Mg1 O4 W1 (No. 12) by r²SCAN -> volume 13.4 Å³/atom; vs measured: Mg1 O4 W1 (P2/c): volume = 10.98 Å³/atom (diffraction)
Mg2 O3 Zn1 (No. 62) by HSEsol -> volume 9.2 Å³/atom
LaScN2 (P63/mmc) by r²SCAN -> volume 14.3 Å³/atom
Al31 N32 Sc1 (No. 215) by r²SCAN -> volume 10.6 Å³/atom
As1 Cs1 S2 Y2 (No. 164) by r²SCAN -> volume 27.7 Å³/atom
As1 Ba5 K1 O2 Si1 (No. 31) by r2SCAN+rVV10 -> volume 29.6 Å³/atom
Al4 In3 Mg1 N12 Sb1 Sn1 Zn2 (No. 1) by r²SCAN -> volume 12.7 Å³/atom
Na2 S4 Ti1 Zn1 (No. 82) by r²SCAN -> volume 23.9 Å³/atom
Nb1 O6 Re1 (No. 160) by HSEsol -> volume 13.9 Å³/atom
Co1 Mg6 O7 (No. 148) by HSE06 -> volume 9.3 Å³/atom
Be1 Se3 Zn2 (No. 9) by r²SCAN -> volume 20.7 Å³/atom
In7 La6 Pd16 (No. 225) by r²SCAN -> volume 20.5 Å³/atom